Computed values

According to DFT (r2SCAN), TaCoNiAl intermetallic in P4mm, No. 99 has a ΘD (elastic) of 437.5 K.
At the DFT-PBEsol level, ordered Al₀.₅Sc₀.₂₅In₀.₂₅N in R3̄m, No. 166 shows a ΘD (elastic) of 787.8 K.
At the DFT (r2SCAN) level, CoCuAl₂ intermetallic in Fm3̄m, No. 225 shows a ΘD (elastic) of 509.5 K.
According to DFT-PBEsol, ordered In₀.₅Sc₀.₅N in R3m, No. 160 has a ΘD (elastic) of 402.4 K.
According to DFT (r2SCAN), fcc Hf has a ΘD (elastic) of 229.5 K. Measurements on Hf (P63/mmc) find a Debye temperature of 252 K (compiled low-temperature limit).
At the PET-OMAD-S (machine-learned potential) level, AlPb₃ intermetallic in Pm3̄m, No. 221 shows a ΘD (elastic) of 103.0 K.
According to DFT-PBEsol, RuIrGeV in P4mm, No. 99 has a ΘD (elastic) of 365.3 K.
At the DFT-PBEsol level, BAlN2 in P-4m2 shows a ΘD (elastic) of 1193 K.
According to DFT-PBEsol, Hf2CO in R-3m has a ΘD (elastic) of 439.2 K.
At the DFT (r2SCAN) level, fluorite-type AuGa₂ shows a ΘD (elastic) of 173.1 K. As measured, it has a Debye temperature of 196 K (fluorite).
According to DFT-PBEsol, CaLi intermetallic in Pm3̄m, No. 221 has a ΘD (elastic) of 281.6 K.
According to DFT (r2SCAN), AuAlGa intermetallic in R3̄m, No. 166 (2:2 superlattice) has a ΘD (elastic) of 245.5 K.
At the DFT-PBEsol level, ordered Ta₀.₅Nb₀.₅B in P4/mmm, No. 123 shows a ΘD (elastic) of 587.1 K.
At the AM05 level, LiLa3 in Pm-3m shows a ΘD (elastic) of 129.7 K.
At the DFT-PBEsol level, ordered Sc₀.₅Ga₀.₅N in P3m1, No. 156 shows a ΘD (elastic) of 505.9 K.
According to DFT-PBEsol, gamma-TiAl in P4/mmm (at 8 GPa) has a ΘD (elastic) of 583.4 K.